First-principles data

ScSeCl in Pmmn, on the lattice of ScSCl by rev-vdW-DF2 → shear modulus (VRH average) 23.38 GPa, Young's modulus (Voigt–Reuss–Hill average) 60.18 GPa, isotropic Poisson ratio (VRH) 0.287
CoAu3Sn4 in P-3m1 by RPA@r2SCAN → E_form -0.11 eV atom⁻¹
triclinic C10H6F6N2O2 in P-1, #2, at a pressure of 6 GPa by DFT-LDA → m_e* 1.64 m0
tetragonal ZrMoNi2Ge4 in P4mm, #99 by BEEF-vdW → E_form -0.32 eV atom⁻¹
orthorhombic InGa4P3Sb2 in Imm2, #44 by hybrid DFT (HSE06) → theoretical electronic band gap 0.77 eV
triclinic Cr3NiP4 in P-1, #2 by PET-OMat-S (machine-learned potential) (remark: not the ground state) → shear modulus (VRH average) 100.2 GPa, Young's modulus (Voigt–Reuss–Hill average) 245.5 GPa, maximum phonon frequency at Γ (simulation cell) 427.2 cm⁻¹, E − E(Pm ordering) 15.30 meV/atom, isotropic Poisson ratio (VRH) 0.225, longitudinal sound speed in the polycrystalline material 7.049 km s⁻¹
calcium-ferrite-type CaGa2O4 in Pnma, #62 by SG4 → theoretical minimum direct band gap 3.273 eV
BiInO3 in Pcca by hybrid DFT (HSE06) → theoretical minimum direct band gap 2.562 eV
tetragonal LaPtPdAl2 in P4/nmm, #129 by PET-OMat-S (machine-learned potential) → bulk modulus K 104 GPa
cubic Ru7Co in Fm-3m, #225 by DFT (PBEsol) → bulk modulus K 333 GPa
orthorhombic Ba3Ni2O5 in Cmmm, #65, constrained to the Sr3Ni2O5 lattice by BEEF-vdW → total magnetic moment per atom 0.04 Bohr magnetons per atom
tetragonal Sr4ZnCdSi4O2S12 in P-4, #81, +1% uniaxial deformation along [100] by DFT (r2SCAN) (remark: doubtful) → hole conductivity effective mass (directional harmonic mean) 1.359 m0
triclinic C5H4N2O3Te2 in P-1, #2 by N12-SX → theoretical minimum direct band gap 2.779 eV
hexagonal CsRbLa2O4 in P-6m2, #187, -3% uniaxial deformation along [1-100] by DFT (PBEsol) → V/N 19.6 Å3/atom
hexagonal Ga2AlB3N6 in P-62m, #189 by HSE06+D3 → V/N 13.3 Å3/atom
hexagonal NiCu15 in P-6m2, #187 by DFT (r2SCAN) → N(E) within ~0.4 eV of E_F 0.382 states/eV per atom
rhombohedral Ti2S3 in R-3, #148, uniaxial strain ∥ [11-20]: +3%, transverse dimensions constant by DFT (r2SCAN) → N(E) within ~0.2 eV of E_F 0.631 states/eV per atom, strain-induced change in total energy 7.622 meV/atom, uniaxial stress σ (positive in tension) 4.405 GPa
orthorhombic BaTi2O5 in Pnma, #62, under biaxial strain of -0.75% in the (100) plane by DFT (PBEsol) → V/N 13.5 Å3/atom; vs experimental value: unstrained BaTi2O5 (C2): volume = 12.70 Å³/atom (293 K, diffraction)
Zn2V3MnO8 in R-3m, -1.5% biaxial strain in the (0001) plane by DFT (r2SCAN) → N(E) within ~0.4 eV of E_F 0.408 states/eV per atom, spin polarization near E_F 99.30 %, highest spin moment of any atom 3.813 μ_B
hexagonal HfSSe in P6_3mc, #186 by SCAN (remark: doubtful: it includes the strain energy of another functional's geometry) → E_form -1.65 eV atom⁻¹
rhombohedral Al6BSb7 in R3m, #160 by PET-OMat-S (machine-learned potential) → C44 25.99 GPa, isotropic Poisson ratio (VRH) 0.266, Vickers hardness H_V from an empirical formula 4.338 GPa, longitudinal sound speed in the polycrystalline material 4.604 km s⁻¹, aggregate shear-wave velocity V_S 2.599 km s⁻¹, Debye characteristic temperature from elastic data 281.5 K
cubic La2Sn2O7 in Fd-3m, #227, -3% uniaxial deformation along [110] by hybrid DFT (HSE06) → V/N 13.7 Å3/atom
tetragonal Au2MnSiSe4 in I-42m, #121 by DFT (PBEsol) → E_form -0.12 eV atom⁻¹
tetragonal CrPt2In in P4/mmm, #123 by DFT (r2SCAN) → shear modulus (VRH average) 71.28 GPa, Young's modulus (Voigt–Reuss–Hill average) 188.1 GPa, highest spin moment of any atom 3.790 μ_B, isotropic Poisson ratio (VRH) 0.320, longitudinal sound speed in the polycrystalline material 4.347 km s⁻¹, aggregate shear-wave velocity V_S 2.239 km s⁻¹